Computed values

[GGA-PBEsol] CuBe in R-3m: volume per atom = 9.5 A^3/atom; vs experiment: CuBe (Pm-3m): volume = 9.82 Å³/atom (diffraction)
[r²SCAN] CaMnB4 in No. 55: volume per atom = 9.7 A^3/atom
[r²SCAN+rVV10] nitryl fluoride (NO2F) in No. 15: volume per atom = 12.7 A^3/atom
[r²SCAN+D4] CdS2 in No. 194: volume per atom = 24.7 A^3/atom
[r²SCAN] Ta2Fe4GaAl in No. 166: volume per atom = 12.6 A^3/atom
[r²SCANh] Li2TiMoO6 in No. 146: volume per atom = 10.4 A^3/atom
[r²SCAN] HfTa7Ge8As7Se in No. 99: volume per atom = 17.2 A^3/atom
[PBE0] ZnHfF6 in Fm-3m: volume per atom = 16.4 A^3/atom
[r²SCAN] CdGa4ON4 in No. 44, non-spin-polarized: volume per atom = 12.2 A^3/atom
[HSE] yttrium(III) nitride (YN) in No. 194: volume per atom = 14.8 A^3/atom; vs experiment: YN (Fm-3m): volume = 14.50 Å³/atom (diffraction)
[revTPSS] Sc4ZrAu5 in No. 12: volume per atom = 19.2 A^3/atom
[r²SCAN] Ru4Si3 in No. 62: volume per atom = 12.7 A^3/atom
[r²SCAN] Cs3TaNb2O6F6 in Pc: volume per atom = 16.9 A^3/atom
[r²SCAN] Ga5N4 in No. 156: volume per atom = 12.4 A^3/atom
[r²SCAN] Ba3Pb2Si3O11 in P-6: volume per atom = 17.5 A^3/atom
[r²SCAN] Cu2GeTe2S in No. 44: volume per atom = 23.8 A^3/atom
[HSE] Na3Li3Lu4O9 in No. 10: volume per atom = 12.3 A^3/atom
[r²SCAN] chromium diboride (CrB2) in No. 194: volume per atom = 8.0 A^3/atom; vs experiment: CrB2 (P6/mmm): volume = 7.82 Å³/atom (diffraction)
[r²SCAN+rVV10] BaPdF4 in P42/mmc: volume per atom = 19.8 A^3/atom
[r²SCAN] delta-tungsten mononitride in No. 187, non-spin-polarized: volume per atom = 10.2 A^3/atom; vs experiment: WN (P-6m2): volume = 10.23 Å³/atom (diffraction)
[r²SCAN] CaDyTe2 in P4/mmm: volume per atom = 30.2 A^3/atom
[r²SCAN+rVV10] CaAg2Al3 in P6/mmm: volume per atom = 19.0 A^3/atom
[r²SCAN] Zr4TiAlSi2N in C2/m: volume per atom = 16.7 A^3/atom
[r²SCAN] Ba5Au(PO4)3 in No. 176: volume per atom = 17.0 A^3/atom
[r²SCAN] Lu2IBr5 in Fdd2: volume per atom = 36.2 A^3/atom
[r²SCAN+rVV10] PaOs3B in No. 221: volume per atom = 14.8 A^3/atom
[r²SCAN] alpha-strontium metagermanate: volume per atom = 16.0 A^3/atom; vs experiment: volume = 15.91 Å³/atom (293 K, diffraction)
[r²SCAN] CaY4As4Te in No. 87: volume per atom = 26.1 A^3/atom
[r²SCAN] CaHfZrN3 in P3m1: volume per atom = 12.6 A^3/atom
[r²SCAN+rVV10] Mg6Be24Se25S5 in No. 115: volume per atom = 18.1 A^3/atom
[r²SCAN+rVV10] HgGa2SiAs4 in No. 121: volume per atom = 23.1 A^3/atom
[r²SCAN] Be2H2Se in No. 122: volume per atom = 10.7 A^3/atom